DFT results

Ag7Al (Fm-3m), Sn substituting for Al, 1 in 4 by MS-PBEl => density of electronic states g(E) within roughly 0.4 eV on either side of the Fermi level 0.249 states/eV per atom
cubic MgO2 (Pa-3) by DD-r²SCANH => calculated largest E_g near the Fermi energy 8.989 eV, calculated E_gap (HOMO-LUMO) 8.989 eV; vs experiment: MgO2 (Pa-3): optical gap 4.41 eV (nanostructure, UV-Vis absorption)
tetragonal Ca2BiAs (P4/mmm), neutral Bi self-interstitial, 32-atom cell, chemical potentials of the pure elements by PET-MAD-S 1.6 (machine-learned potential) => ΔE_f 2.26 eV
rhombohedral Al2PbBr6 (R3) by r²SCAN+D3(BJ) => bulk elastic modulus 10 GPa
TiTaCN (R3m), (11-20) surface, 4.6 Å film by hybrid DFT (HSE06) => density of electronic states g(E) within roughly 0.2 eV on either side of the Fermi level 0.258 states/eV per atom
hexagonal Mg6ZnAl (P-6m2), neutral vacancy on the Zn sublattice, 48-atom cell, chemical potentials of the pure elements by hybrid DFT (HSE06) (remark: doubtful: it includes the strain energy of another functional's geometry) => ΔE_f 0.91 eV
tetragonal Ag2CuAl (P4mm) by DFT (PBEsol) => formation energy from the elements -0.09 eV/atom
A15 Nb3Al, Ir dopant on an Al site, on 1 of 8 sublattice sites by DFT (r2SCAN) => lattice parameter a 5.177 Å, doped-site bond distance d_avg, averaged over the 12 nearest neighbours 2.886 Å, change in average atomic volume -0.402 %
hexagonal BaPd2Al9 (P6/mmm), neutral vacancy on the Pd sublattice, supercell size: 24 atoms by DFT (r2SCAN) => mean outward relaxation of the nearest neighbours around the defect -0.222 Å, displacement d_max of the most displaced host atom 0.222 Å
MgCu2SiS4 (Pmn21), W substituting for Mg, 1 in 4 by DFT (r2SCAN) => total spin moment m_s of the cell 2 μB, largest on-site spin moment 0.972 μB
monoclinic Sr4FeCo3N8 (Cm) by DFT (r2SCAN) => volume 13.9 Å³/atom
tetragonal Mg2Sc2Ag3Zn (P-4m2), Cd dopant on a Mg site, Cd doping level: 25% by DFT (PBEsol) => density of electronic states g(E) within roughly 0.4 eV on either side of the Fermi level 0.564 states/eV per atom
rhombohedral Y2Ir3Zn (R-3m), Rh dopant on an Ir site, on 1 of 12 sublattice sites by optB88-vdW (remark: doubtful: it includes the strain energy of another functional's geometry) => ΔE_sub 0.01 eV
HfCl2Br2 (P2/c), S substituting for Br, 1 in 12 by r²SCAN+D3(BJ) => lattice parameter a 6.337 Å, b-axis length 7.962 Å, lattice constant c 6.204 Å, d_avg (doped site to nearest atom) 2.366 Å, change in average atomic volume -0.291 %
orthorhombic CaYPt2 (Amm2) by r²SCAN+SOC (remark: doubtful: it includes the strain energy of another functional's geometry) => formation energy from the elements -1.11 eV/atom
monoclinic Mg3Cd3S4Te2 (Cm), Li dopant on a Mg site (site 1 of 3), on 1 of 9 sublattice sites by PET-MAD-S 1.6 (machine-learned potential) => ΔE_sub 0.67 eV
La2Ir3NiP4 (P-4m2) by DFT (r2SCAN) => lattice parameter a 4.218 Å, lattice constant c 9.465 Å
K2CdSiTe4, (100) film, about 13 Å thick (on the ordered crystal's own axes) by HSE12s => calculated bandgap 2.00 eV
orthorhombic Ag2Cu3Al8 (Cmmm), (1 1 0) surface plane, t_film = 20.5 Å by optB86b-vdW (remark: doubtful: it includes the strain energy of another functional's geometry) => E_surf 1.15 J/m²
HfNi3 (Pmmn) by SOGGA (remark: doubtful: the average over energy may be far from the value at the Fermi level itself, and can even change the other way) => density of electronic states g(E) within roughly 0.4 eV on either side of the Fermi level 0.651 states/eV per atom
orthorhombic Au6Cu5 (Immm), Ag dopant on an Au site (next to 5 Au and 6 Cu), on 1 of 18 sublattice sites by r²SCAN+SOC (remark: doubtful: the cells may differ in a second way, such as a distortion that only some of them made, so their differences needn't come from the stated change) => density of electronic states g(E) within roughly 0.4 eV on either side of the Fermi level 0.291 states/eV per atom
IrRh2In3 (Cmmm), (010) surface, 6.6 Å film by hybrid DFT (HSE06) (remark: doubtful: it includes the strain energy of another functional's geometry) => E_surf 1.42 J/m²
In4GaAs4Sb (Cm), (010) surface, 4.3 Å film by DFT (r2SCAN) => average distance from each atom to its closest neighbor 2.543 Å, height difference between the highest and lowest nuclei in the film 3.533 Å, minimum atomic pair distance r_min 2.393 Å
monoclinic Rh2In5 (C2/m) by DFT (PBEsol) => formation energy from the elements -0.29 eV/atom
Rb4IrO4 (C2/m), (010) surface, 12.9 Å film by DFT (r2SCAN) => ionization potential (IP) 3.10 eV
cubic MgZrPd2 (Fm-3m), (1 1 0) surface plane, t_film = 6.9 Å by r²SCAN+D3(BJ)-ATM => workfunction 3.99 eV
orthorhombic LaCuPdSb2 (Cmme), Si dopant on a Sb site (4-fold site), on 1 of 12 sublattice sites by r²SCAN+SOC (remark: doubtful: it includes the strain energy of another functional's geometry) => ΔE_sub 0.12 eV
Ba2AuCu (Fm-3m) by v2-sregTM => density of electronic states g(E) within roughly 0.2 eV on either side of the Fermi level 0.946 states/eV per atom, mean carrier speed at the Fermi energy 4.694 10⁵ m/s
monoclinic Cu11Sb3 (Pm), neutral Sb-on-Cu antisite defect (site 1 of 11), 28-atom cell, Cu-rich growth conditions by DFT (r2SCAN) => ΔE_f 1.58 eV
VWN2 (P3m1) by DFT (r2SCAN) => density of electronic states g(E) within roughly 0.4 eV on either side of the Fermi level 0.423 states/eV per atom
monoclinic AuAlS2 (C2/c), (0 0 1) surface plane, t_film = 11.7 Å by HSE12s => ionization potential (IP) 6.28 eV
tetragonal TaPd14Cu (P4/mmm) by TASK => density of electronic states g(E) within roughly 0.4 eV on either side of the Fermi level 0.896 states/eV per atom